DFT (PBEsol) gives CsNO2 (C2, monoclinic) (remark: without LO-TO splitting) a highest-frequency Γ mode without LO–TO splitting of 1324 1/cm. r2SCAN meta-GGA predicts that CuHg2GaS4 (I-4) (remark: without LO-TO splitting) has a highest-frequency Γ mode without LO–TO splitting of 338 1/cm. vdW-DF3-opt1 gives La2CuNi2 (Immm, orthorhombic) an atomic volume of 19.1 A^3/atom. WC gives Al4NP2Bi (Pmm2, orthorhombic) a near-Fermi-level density of states (DOS, window half-width ≈ 0.2 eV) of 0.268 states/eV per atom. HSE06 hybrid DFT gives Pd2InMg (Fm-3m, cubic) a near-Fermi-level density of states (DOS, window half-width ≈ 0.2 eV) of 0.310 states/eV per atom and an average electron speed at the Fermi level of 11.66 10⁵ m/s. DFT (PBEsol) predicts that BaScCu2Ge2 (P-3m1, trigonal) has a near-Fermi-level density of states (DOS, window half-width ≈ 0.2 eV) of 0.415 states/eV per atom, a modulus of rigidity (Hill average) of 47.32 GPa, a Hill-averaged Young's modulus of 117.0 GPa, a c11 of 167.1 GPa, a c12 of 45.56 GPa and a c13 of 33.71 GPa. PET-OMat-S+D3(BJ) (machine-learned potential) gives Li2HfCl6 (R-3) a modulus of rigidity (Hill average) of 12.48 GPa, a Hill-averaged Young's modulus of 30.75 GPa, a c11 of 52.13 GPa, a c12 of 14.22 GPa, a c13 of 5.15 GPa and a c33 of 28.67 GPa. HISS gives Au2AgZn (P4mm, tetragonal) a near-Fermi-level density of states (DOS, window half-width ≈ 0.2 eV) of 0.213 states/eV per atom and an average electron speed at the Fermi level of 14.47 10⁵ m/s. r2SCAN+SOC predicts that CsTlI2 (R3m, rhombohedral) has an E_f of -1.31 eV/atom. SCAN predicts that rutile-type ZrO2 (P4_2/mnm, tetragonal) (at 4 GPa) has a theoretical min. direct gap of 4.155 eV. Experimentally, ZrO2 (monoclinic, P21/c) at ambient pressure has a smallest direct gap of 5.3 eV (electron energy loss spectroscopy). Stillinger-Weber (force field) predicts that Cd4S2SeTe (I-42m) has a K_0 of 54 GPa. WC predicts that Mg6Tl2N (Fm-3m, cubic) has an atomic volume of 19.6 A^3/atom. MACE-MPA-0 (machine-learned potential) gives Ag4Pd4Ge (I4/mmm) (on the lattice of Cu4Ag4Ge) (remark: without LO-TO splitting) a highest-frequency Γ mode without LO–TO splitting of 193 1/cm. HSE06+D3(BJ) gives Hf2ZrSeTe5 (P3m1, trigonal) (at 6 GPa) a theoretical band gap E_g of 0.00 eV. HISS+SOC predicts that ordered Mg0.5Cd0.5Se (R3m, rhombohedral) has a theoretical min. direct gap of 2.422 eV. HSE06 hybrid DFT gives Ba2YZrO6 (C2/m) (-2.4% biaxial strain in the (001) plane) a near-Fermi-level density of states (DOS, window half-width ≈ 0.2 eV) of 0.695 states/eV per atom, an elastic strain energy of 10.52 meV/atom and a mean in-plane normal stress in the tension-positive convention of -4.641 GPa. r2SCAN meta-GGA predicts that Pb4Cd2Se5Te (P-3m1) (+1.5% biaxial strain in the (0001) plane) (remark: without LO-TO splitting) has a highest-frequency Γ mode without LO–TO splitting of 150 1/cm. DFT (PBEsol) predicts that BaAu2PbTe4 (I222, orthorhombic) (remark: doubtful: it relaxed to a cell whose proportions differ from the given one's by over 8%; without LO-TO splitting) has a highest-frequency Γ mode without LO–TO splitting of 160 1/cm. r2SCAN meta-GGA predicts that BaCo2F6 (P-31m) (+2.4% uniaxial strain along [11-20], other dimensions held) has a lowest zone-center optical phonon frequency (negative if imaginary) of 76.85 1/cm. DFT (PBEsol) predicts that Nb3V2CN4 (P3m1, trigonal) has an atomic volume of 9.9 A^3/atom. OFR2 gives ZnV2O6 (Amm2, orthorhombic) (at 2 GPa) an atomic volume of 14.4 A^3/atom. In the lab, ZnV2O6 (C2) at ambient pressure shows a volume of 11.07 Å³/atom (diffraction). rVV10 predicts that LaBr2 (R3m, rhombohedral) (+1.2% biaxial strain in the (0001) plane) (remark: without LO-TO splitting) has a highest-frequency Γ mode without LO–TO splitting of 172 1/cm. PET-MAD-S 1.6 (machine-learned potential) predicts that BaCuZnAl (R3m, rhombohedral) has an E_f of -0.26 eV/atom. DFT (PBEsol) predicts that Ti2Pd (P4/nmm, tetragonal) has an E_f of -0.33 eV/atom.